Computed values

VTiGe₂Si₂ (C2, no. 5)
functional: MACE-MPA-0 (machine-learned potential)
formation energy: -0.4 eV per atom

C₃Si (P3m1, no. 156)
functional: PBE+D3
computed band gap: 1.3 eV

Zr₂SrBaO₆ (P4/mmm, no. 123), biaxial ε∥ = +0.75%, (001) plane
functional: PBE
mean electron effective mass: 0.50 electron masses

MnLi₂N₂ (P3̄m1, no. 164), under uniaxial strain of +1.5% in the [11̄00] direction, other dimensions fixed
functional: PET-OMat-S (machine-learned potential)
lowest optical phonon at the zone centre (negative if imaginary): 280.2 cm⁻¹

LaScAl2O6 (Fm-3m)
functional: TPSS
computed smallest direct gap: 1.881 eV

Sn₂GeSeTe₂ (P3̄m1, no. 164), +1.6% (0001) biaxial strain, out-of-plane dimension fixed
functional: PBE
mean in-plane stress, positive in tension: 1.411 GPa

Nb₂CaSrO₆ (I4̄2m, no. 121)
functional: PBEsol
density of states within about 0.2 eV of the Fermi level: 0.286 states/eV per atom

InYF₆ (P4/mmm, no. 123), biaxial ε∥ = +1.5%, (110) plane
functional: r2SCAN
strain normal to the (110) plane: -1.461 %

NiCoGeSi (P2₁/m, no. 11), biaxial ε∥ = +2%, (010) plane
functional: PBEsol
longest distance from Ni to its first shell of neighbours: 2.810 Å
strain normal to the (010) plane: -3.320 %

ScTaO4 (Cmmm)
functional: LAK
remark: doubtful
mean electron effective mass: 0.91 electron masses

FeSi-type ruthenium monosilicide (P2₁3, no. 198), biaxial ε∥ = -0.75%, (001) plane
functional: MACE-MPA-0 (machine-learned potential)
energy relative to the unstrained cell: 1.468 meV/atom
mean in-plane stress, positive in tension: -2.412 GPa

VWS₂Se₂ (P3m1, no. 156)
functional: PBEsol
density of states within about 0.4 eV of the Fermi level: 0.342 states/eV per atom
spin polarisation near the Fermi level: -16.51 %
largest spin moment on one atom: 0.630 μB

ZrHfSnBaO₆ (I4̄, no. 82)
functional: PBEsol
formation energy: -2.9 eV per atom

HfCaO₂S (P4/mmm, no. 123), pressurized to 3 GPa
functional: PBE
lattice constant a: 4.062 Å
lattice constant c: 5.106 Å
density: 5.571 g/cm³
mean distance to the nearest neighbour: 2.304 Å

W₂Si₃C₅ (R3m, no. 160), under uniaxial strain of +2% in the [0001] direction, other dimensions fixed
functional: PBEsol
mean distance to the nearest neighbour: 1.938 Å
shortest distance from C to its first shell of neighbours: 1.891 Å
longest distance from C to its first shell of neighbours: 2.130 Å

Co₇Mn (Cmm2, no. 35), under uniaxial strain of +3% in the [100] direction, other dimensions fixed
functional: PBE
net magnetic moment: 1.8 μB per atom

GaIn₂YN₄ (Cm, no. 8)
functional: LDA
hole mass (harmonic mean over directions): 1.192 m_e

GaInPAs (C2, no. 5), C2 site ordering
functional: PBE
formation energy: -0.3 eV per atom

Na2MgMnF7 (Imma)
functional: r2SCAN
net magnetic moment: 0.4 μB per atom

CsCl-type InPd, pressurized to 5 GPa
functional: rSCAN
density of states within about 0.2 eV of the Fermi level: 0.304 states/eV per atom
mean Fermi velocity: 11.79 10⁵ m/s

delta-tantalum nitride (Fm3̄m, no. 225)
functional: CHGNet 0.3.0 (machine-learned potential)
longitudinal speed of sound in a polycrystal: 4.547 km/s
transverse speed of sound in a polycrystal: 0.824 km/s
elastic Debye temperature: 126.7 K

AlInSc₂N₄ (R3̄m, no. 166)
functional: PBEsol
formation energy: -1.3 eV per atom

TiSnPb₂O₆ (Amm2, no. 38)
functional: PBE+U
volume: 15 Å³ per atom

MnSe2 (Pa-3)
functional: revPBE
density of states within about 0.4 eV of the Fermi level: 0.694 states/eV per atom
spin polarisation near the Fermi level: -80.09 %
largest spin moment on one atom: 1.193 μB
measured: MnSe2 (cubic, Pa-3): ordered moment = 5 μB (for Mn, 4.2 K)

SnMn₆Gd₁₂ (Im3̄, no. 204)
functional: PBE+U
largest spin moment on one atom: 7.090 μB

calcite-type sodium nitrate, biaxial ε∥ = -3%, (0001) plane
functional: PBE+D3
volume: 12 Å³ per atom
measured: unstrained NaNO3 (R-3c): volume = 12.48 Å³/atom (293 K, diffraction)

Ga₄Cr (C2/m, no. 12), biaxial ε∥ = -1%, (001) plane
functional: PBE
lattice constant a: 8.978 Å
lattice constant b: 3.778 Å
lattice constant c: 6.197 Å
density: 6.899 g/cm³
mean distance to the nearest neighbour: 2.694 Å
shortest distance from Cr to its first shell of neighbours: 2.755 Å

ordered Sc₀.₅Ga₀.₅N (P4/mmm, no. 123)
functional: optB88-vdW
volume: 11 Å³ per atom

Ba2SrTi3O9 (Cmmm), at 20 GPa
functional: r2SCAN
volume: 11 Å³ per atom

Sb2Se3, sheet
functional: LDA
electron affinity: 4.6 eV

ordered In₀.₅Ga₁.₅O₃ (R3, no. 146), uniaxial strain ∥ [0001]: +2.4%
functional: PBE
volume: 11 Å³ per atom

zircon-type ZrSiO₄, under uniaxial strain of -4.5% in the [110] direction, other dimensions fixed
functional: PBE
static dielectric constant: 13
measured: unstrained ZrSiO4 (tetragonal, I41/amd): static permittivity = 12